Simulation summary

Calculations on gallium monoselenide (space group P-6m2) with optB86b-vdW yield a formation energy from the elements of -0.56 eV per atom. In the lab, it shows a formation enthalpy of -159 kJ/mol (298 K).
With r2SCAN+rVV10, we obtain for GaClF2 (space group C2/m) a formation energy from the elements of -2.37 eV per atom.
With rev-vdW-DF2, we obtain for TiNb2WO10 (space group P2_1/m) a formation energy from the elements of -2.70 eV per atom.
Calculations on Mo5N8 (space group Cmcm) with DFT (PBEsol) yield a formation energy from the elements of -0.33 eV per atom.
Calculations on Ho3Pt2 (space group P4/mbm) with r2SCAN meta-GGA yield a formation energy from the elements of -1.19 eV per atom.
With r2SCAN+U, we obtain for Ni9MnO10 (space group C2/m) a formation energy from the elements of -1.30 eV per atom.
With r2SCAN meta-GGA, we obtain for BiHf7Zr8O32 (space group Cmm2) a formation energy from the elements of -3.55 eV per atom.
Calculations on TaPt2S4 (space group C2/m) with r2SCAN+rVV10 yield a formation energy from the elements of -0.56 eV per atom.